Computed values

| Formula | Symmetry | Case | Theory | Remark | Result | experiment |
|---|---|---|---|---|---|---|
| NbSb$_3$(PO$_4$)$_6$ | R3 | - | r2SCAN | signs depend on the cell's orientation | lattice contribution to the linear electro-optic coefficient r$_{11}$ -1.00 pm/V; lattice contribution to the linear electro-optic coefficient r$_{41}$ 0.83 pm/V; lattice contribution to the linear electro-optic coefficient r$_{51}$ -0.45 pm/V; lattice contribution to the linear electro-optic coefficient r$_{33}$ -0.13 pm/V; lattice contribution to the linear electro-optic coefficient r$_{13}$ 0.56 pm/V; lattice contribution to the linear electro-optic coefficient r$_{22}$ 0.44 pm/V | - |
| La$_2$Ti$_2$O$_5$S$_2$ | I4/mmm | - | r2SCAN | - | energy above the convex hull 6 meV atom⁻¹; atomization energy per atom 6.58 eV per atom; density ρ 4.83 g/cm^3 | - |
| β-platinum(IV) oxide | - | conduction-band electrons | r2SCAN + spin-orbit coupling | The undoped crystal's own electrons and holes change the coefficient by 10 μV/K or more up to 10¹⁸ per cm³ at 600 K and up to 10²⁰ at 900 K, and the second set's often at heavier doping and lower temperature too. Those values hang on the gap, and on giving electrons and holes the same relaxation time. r2SCAN usually makes a gap too narrow. HSE06 gives these bands a gap of 2.04 eV | thermopower at 600 K for a doping level of 1e+18 cm⁻³ -641 μV/K; thermopower at 600 K for a doping level of 1e+19 cm⁻³ -627 μV/K; thermopower at 600 K for a doping level of 1e+20 cm⁻³ -432 μV/K; thermopower at 600 K for a doping level of 1e+21 cm⁻³ -238 μV/K | - |
| La$_6$Mg$_{22}$Al | Fm$\bar{3}$m | - | r2SCAN | - | average vibrational frequency of the lanthanum atoms 72 cm-1; average vibrational frequency of the magnesium atoms 187 cm-1; average vibrational frequency of the aluminum atoms 156 cm-1 | - |
| pyrochlore cadmium osmate | - | - | r2SCAN and HSE06 | - | max. polar LO freq. 770 cm-1 | - |
| C40 niobium disilicide | P6$_4$22 | - | r2SCAN | - | resistivity at room temperature with current parallel to a 40 micro-ohm cm; resistivity parallel to c at room temperature 21 micro-ohm cm | resistivity 39.2 μΩ cm (CrSi2 type, single crystal, in the basal plane, 298 K), resistivity 22 μΩ cm (CrSi2 type, single crystal, along c, 298 K) |
| LuBi$_2$O$_4$Br | P4/mmm | - | r2SCAN | - | root-mean-square displacement of Lu along one axis at 0 K 0.032 angstrom; root-mean-square displacement of Bi along one axis at 0 K 0.030 angstrom; root-mean-square displacement of O along one axis at 0 K 0.056 angstrom; root-mean-square displacement of Br along one axis at 0 K 0.051 angstrom | - |
| copper manganese aluminum selenide (Cu2MnAlSe4) | I-4, #82 | evaluated at temperature T = 300 K | r2SCAN | metallic, and in good metals electrons carry most of the heat; the lattice part leaves out scattering by electrons, so may be too high | lattice heat conductivity 7.0 W/m-K; isotopically pure κ$_{ph}$ 7.0 W/m-K; κ$_{ph}$ with boundary scattering for 100 nm grains 3.3 W/m-K; lattice thermal diffusivity α$_L$ 4.0 mm²/s; constant-volume heat capacity 1.76 MJ/(m³ K); heat-capacity-weighted mean anharmonic linewidth relative to frequency (%) 1.4 | - |
| 8H-SiC | P63mc | at 600 K | r2SCAN | - | lattice thermal conductivity along the a axis 150 W/m-K; κ$_{lat}$ (b axis) 150 W/m-K; LTC along the c-axis 99 W/m-K | - |
| La3As2O7Br | P42/mnm | - | r2SCAN | has imaginary modes; without LO-TO splitting | highest phonon wavenumber at q = 0 (without LO–TO splitting) 791 cm-1 | - |
| A15 V3Ga | Pm-3n | - | r2SCAN | - | phonon free energy at 50 K 37 meV atom⁻¹; phonon free energy at 100 K 35 meV atom⁻¹; phonon free energy at 200 K 21 meV atom⁻¹; phonon free energy at 298 K -3 meV atom⁻¹; phonon free energy at 600 K -119 meV atom⁻¹; phonon free energy at 1000 K -333 meV atom⁻¹ | - |
| α-CoI2 | P-3m1 | - | r2SCAN+U+rVV10 | - | root mean square atomic displacement (Co, ∥ c, 298 K) 0.184 angstrom; √⟨u_⊥c²⟩ of Co at 298 K 0.116 angstrom; root mean square atomic displacement (I, ∥ c, 298 K) 0.157 angstrom; √⟨u_⊥c²⟩ of I at 298 K 0.121 angstrom | - |
| Mg$_3$MoO$_6$ | R3 | - | r2SCAN | - | optical permittivity ε$_{opt}$ 4.25; ionic dielectric constant ε$_{ion}$ 13.0; refractive index 2.06; birefringence magnitude 0.023; R (below E$_g$) 0.120; high-frequency polarizability α$_∞$ 13.0 Å³ per formula unit | - |
| PtSnO4 | I41md | - | r2SCAN | - | average on-site harmonic force constant for platinum 646 N/m; average on-site harmonic force constant for tin 430 N/m; average on-site harmonic force constant for oxygen 273 N/m | - |
| scandium(III) telluride | P2$_1$/m | conduction-band electrons | HSE06 + spin-orbit coupling | - | highest power factor normalised by the relaxation time at room temperature 19 ×10¹⁰ W/(m K² s); highest power factor normalised by the relaxation time at 600 K 41 ×10¹⁰ W/(m K² s); highest power factor normalised by the relaxation time at 900 K 56 ×10¹⁰ W/(m K² s) | - |
| NbSiSb | P4/nmm | - | r2SCAN + spin-orbit coupling | The undoped crystal's own electrons and holes change the coefficient by 10 μV/K or more up to 10²¹ per cm³ at 300 K, up to 10²¹ at 600 K and up to 10²¹ at 900 K, and the second set's often at heavier doping and lower temperature too. Those values, of which some even have their sign reversed, hang on the overlap, and on giving electrons and holes the same relaxation time. HSE06 gives these bands no gap | intrinsic Seebeck coefficient at room temperature -7 μV/K; intrinsic Seebeck coefficient at 600 K -9 μV/K; intrinsic Seebeck coefficient at 900 K -8 μV/K | - |
| manganese(III) oxyhydroxide | Pnma | - | r2SCAN+U | without LO-TO splitting | highest phonon wavenumber at q = 0 (without LO–TO splitting) 2892 cm-1 | MnO(OH) (gamma-MnO(OH), P21/c): highest zone-centre phonon 2650 cm⁻¹ (powder, FTIR) |
| vanadium tetrafluoride | P2$_1$/c | - | r2SCAN+U+rVV10 | - | c$_v$ at 298 K 0.776 kJ/(kg K) | - |
| CuBS2 | I-42d | - | r2SCAN | - | powder SHG coefficient 6.23 pm/V; largest second-harmonic generation d coefficient for all-parallel polarisations 8.51 pm/V; nonlinear optical Miller delta δ$_M$ 0.020 pm/V | - |
| PrBS$_3$ | Pna2$_1$ | T = 300 K | r2SCAN | - | lattice thermal conductivity along the a axis 1.2 W/m-K; κ$_{lat}$ (b axis) 1.3 W/m-K; LTC along the c-axis 2.1 W/m-K | - |
| TmMgGa | P$\bar{6}$2m | conduction-band electrons | r2SCAN + spin-orbit coupling | The undoped crystal's own electrons and holes change the coefficient by 10 μV/K or more up to 10²¹ per cm³ at 300 K, up to 10²¹ at 600 K and up to 10²¹ at 900 K, and the second set's often at heavier doping and lower temperature too. Those values hang on the overlap, and on giving electrons and holes the same relaxation time. r2SCAN can close a real gap. In the DFT code and without spin-orbit coupling, HSE06 gives these bands no gap | thermopower at 600 K for a doping level of 1e+18 cm⁻³ -34 μV/K; thermopower at 600 K for a doping level of 1e+19 cm⁻³ -34 μV/K; thermopower at 600 K for a doping level of 1e+20 cm⁻³ -36 μV/K; thermopower at 600 K for a doping level of 1e+21 cm⁻³ -43 μV/K | - |
| SrBeF4 | P21/c | - | r2SCAN | - | root-mean-square displacement of Sr along one axis at 298 K 0.097 angstrom; root-mean-square displacement of Be along one axis at 298 K 0.098 angstrom; root-mean-square displacement of F along one axis at 298 K 0.124 angstrom | - |
| Ba2NbWN5 | Cmc21 | at 300 K | r2SCAN | - | median speed of heat-carrying phonons along the highest-κ direction 1.8 km s⁻¹; median phonon scattering time for heat-carrying modes in the direction of best heat conduction 5.6 ps | - |
| Ba$_3$(BO$_3$)As | P6$_3$/mmc | conduction-band electrons | HSE06 + spin-orbit coupling | - | thermopower at room temperature for a doping level of 1e+18 cm⁻³ -574 μV/K; thermopower at room temperature for a doping level of 1e+19 cm⁻³ -377 μV/K; thermopower at room temperature for a doping level of 1e+20 cm⁻³ -189 μV/K; thermopower at room temperature for a doping level of 1e+21 cm⁻³ -79 μV/K | - |